DFT results

Within DFT (PBEsol), MnCrAs2 (Pmn2_1, no. 31) is found to have a cell volume per atom of 14 A^3/atom.
Within rev-vdW-DF2, GePoS (P21/m) is found to have a cell volume per atom of 25 A^3/atom.
IrSeF (P3m1, no. 156) was studied in PET-MAD-S 1.6+D3(BJ) (machine-learned potential), where its cell volume per atom equals 17 A^3/atom.
ordered SrGe0.25Si0.75 (Pmm2, no. 25) was studied in DFT (PBEsol), where its cell volume per atom equals 27 A^3/atom.
AlNb (P4/mmm, no. 123) was studied in r2SCAN meta-GGA, where its cell volume per atom equals 17 A^3/atom.
ordered Zr0.5Ti0.5S (Pmmn, no. 59) (superlattice with a 2 + 2 repeat) was studied in PET-MAD-S 1.6 (machine-learned potential), where its cell volume per atom equals 16 A^3/atom.
Within r2SCAN meta-GGA, rutile-type ZrO2 (P42/mnm) is found to have a cell volume per atom of 13 A^3/atom. Measurements on ZrO2 (P21/c) find a volume of 11.73 Å³/atom (298 K, diffraction).
hcp Ni (P6_3/mmc, no. 194) was studied in SOGGA, where its cell volume per atom equals 10 A^3/atom. Measurements on Ni (Fm-3m) find a volume of 10.94 Å³/atom (diffraction).
Within r2SCAN meta-GGA, LiTaO2 (P63/mmc) is found to have a cell volume per atom of 9 A^3/atom.
AlWMoNb (P4/mmm, no. 123) (superlattice with a 1 + 1 repeat) was studied in DFT (PBEsol), where its cell volume per atom equals 16 A^3/atom.
Within DFT-LDA, VFePt2 (P4/mmm) (remark: doubtful) is found to have a cell volume per atom of 13 A^3/atom.
Within HSE12+SOC, AgHf2N (P6_3/mmc, no. 194) is found to have a cell volume per atom of 16 A^3/atom.
Mg2Sn2SbPAs2 (P1) (2 + 2 superlattice) was studied in r2SCAN meta-GGA, where its cell volume per atom equals 29 A^3/atom.
Within MACE-MPA-0 (machine-learned potential), CrMn (P4/mmm, no. 123) (superlattice with a 3 + 3 repeat) is found to have a cell volume per atom of 12 A^3/atom.
LuGdO3 (P-3m1, no. 164) (superlattice with a 2 + 2 repeat) was studied in DFT (PBEsol), where its cell volume per atom equals 13 A^3/atom.
Mg2PbSnSe2Te2 (P3m1, no. 156) (superlattice with a 1 + 1 repeat) was studied in PET-OMat-S (machine-learned potential), where its cell volume per atom equals 33 A^3/atom.